Simulation summary

hybrid DFT (HSE06) predicts that Cs4Li2PBi [Amm2] has a calculated smallest direct gap of 1.290 eV and a median energy of the optical transitions of 3.494 eV.

rMS-RPBEl predicts that La2S2Se [R-3m] has a calculated smallest direct gap of 2.988 eV.

DD-PBE0 predicts that C2HgN2Se2 [No. 12] (using the C2HgN2S2 cell parameters) has a calculated smallest direct gap of 3.707 eV.

DFT (PBEsol) predicts that Hf2SiGeO8 [Cmmm] has a calculated smallest direct gap of 1.576 eV.

DFT (r2SCAN) predicts that Mg5Cd3Se4Te4 [No. 160] has a calculated smallest direct gap of 1.204 eV.

hybrid DFT (HSE06) gives ScGaO3 [Pmn21] a calculated smallest direct gap of 4.777 eV.

hybrid DFT (HSE06) predicts that ZnTl2S2 [No. 72] has a calculated smallest direct gap of 1.897 eV.

DFT (r2SCAN) gives Ba2TlNbO6 [R-3] (+1.6% uniaxial strain along [0001]) a calculated smallest direct gap of 2.773 eV.

r2SCAN+rVV10 gives ordered RuGe0.5Si0.5 [No. 4] ((010) plane strained biaxially by -1.2%) (remark: doubtful: the gap is so narrow that the bands may be crossed or inverted) a calculated smallest direct gap of 0.321 eV. Measurements on unstrained RuGe0.5Si0.5 (alloy, P213) find a band gap of 0.2 eV (electrical transport).

hybrid DFT (HSE06) gives AlLaS3 [No. 167] a calculated smallest direct gap of 2.206 eV.

HISS+SOC predicts that ZrHfMg2N4 [No. 10] has a calculated smallest direct gap of 2.654 eV, a hole mass (harmonic mean over directions) of 0.501 m_e, a shear modulus (Hill average) of 145.9 GPa, a Young's modulus (Hill average) of 353.7 GPa, a Poisson's ratio (Hill average) of 0.212 and a longitudinal speed of sound in a polycrystal of 7.588 km/s.

GW (G0W0@PBEsol) gives Hf4ZrS10 [C2/m] a calculated smallest direct gap of 1.838 eV.

hybrid DFT (HSE06) predicts that Sr4Ca2SnGeSe8 [C2/m] (+2.4% shear strain between [001] and [010]) has a calculated smallest direct gap of 2.320 eV.

rev-vdW-DF2 gives ordered GaSe0.75S0.25 [No. 8] (+1.5% shear, axes [010] and [100]) a calculated smallest direct gap of 0.842 eV.

r2SCAN+D3(BJ)-ATM+SOC gives CIN [No. 160] (pressure: 2 GPa) a calculated smallest direct gap of 4.329 eV.

hybrid DFT (HSE06) predicts that tetragonal WBaO4 has a calculated smallest direct gap of 6.380 eV.

hybrid DFT (HSE06) gives Ba2GeTe4 [No. 11] a calculated smallest direct gap of 1.277 eV.

r2SCAN+rVV10 gives InGaSSe [R3m] (+0.8% biaxial strain in the (0001) plane) a calculated smallest direct gap of 0.967 eV.

hybrid DFT (HSE06) gives CdZnCsBO3Cl2 [No. 146] (pressure: 0.5 GPa) a calculated smallest direct gap of 5.397 eV.

hybrid DFT (HSE06) gives V2CaBaO7 [No. 5] a calculated smallest direct gap of 5.202 eV, a shear modulus (Hill average) of 24.71 GPa, a Young's modulus (Hill average) of 65.85 GPa, a Poisson's ratio (Hill average) of 0.333, a longitudinal speed of sound in a polycrystal of 5.219 km/s and a transverse speed of sound in a polycrystal of 2.614 km/s.

DFT (LDA) predicts that C16H11IO [No. 1] has a calculated smallest direct gap of 2.059 eV.

hybrid DFT (HSE06) predicts that Ge2Sn3ZnO6 [No. 99] (pressure: 2 GPa) has a calculated smallest direct gap of 1.631 eV and a hole mass (harmonic mean over directions) of 1.258 m_e.

hybrid DFT (HSE06) gives Mg3Cd3S4Se2 [P3m1] (-3% biaxial strain in the (0001) plane) a calculated smallest direct gap of 2.211 eV, a hole mass (harmonic mean over directions) of 0.495 m_e, an energy relative to the unstrained cell of 14.26 meV/atom and a mean in-plane stress, positive in tension of -2.970 GPa.

r2SCAN+SOC predicts that SnSi4 [I41/amd] (on the lattice of GeSi4) (remark: doubtful: the gap is so narrow that the bands may be crossed or inverted) has a calculated smallest direct gap of 0.109 eV.

DFT (PBEsol) predicts that CdMg3RbP3 [No. 25] (using the CsMg3CdP3 cell parameters) has a calculated smallest direct gap of 1.416 eV.

MS2 predicts that GaBP2 [No. 156] has a calculated smallest direct gap of 0.877 eV.

sX-LDA predicts that Mo2Na8N4SO3 [No. 1] has a calculated smallest direct gap of 2.968 eV.

r2SCAN+rVV10 predicts that PbGe2Cl6 [No. 12] (-1% uniaxial strain parallel to [100]) has a calculated smallest direct gap of 3.080 eV.

DFT (r2SCAN) gives Hg2Cu4SiGeS8 [No. 38] a calculated smallest direct gap of 0.523 eV.

HSE06+D3(BJ) predicts that CH4N2Se [No. 18] has a calculated smallest direct gap of 4.106 eV.

hybrid DFT (HSE06) predicts that MoTe2 [P-6m2] has a calculated smallest direct gap of 1.455 eV. Measurements on MoTe2 (P63/mmc) find a smallest direct gap of 1.06 eV (roughly, as the A exciton's energy, at an unstated temperature, by spectroscopic ellipsometry, on exfoliated multilayer flakes).

M06-SX predicts that Sn2Au4Ba2SeS5Te2 [No. 1] (using the Ba2Ag4Sn2SeS5Te2 cell parameters) has a calculated smallest direct gap of 1.013 eV.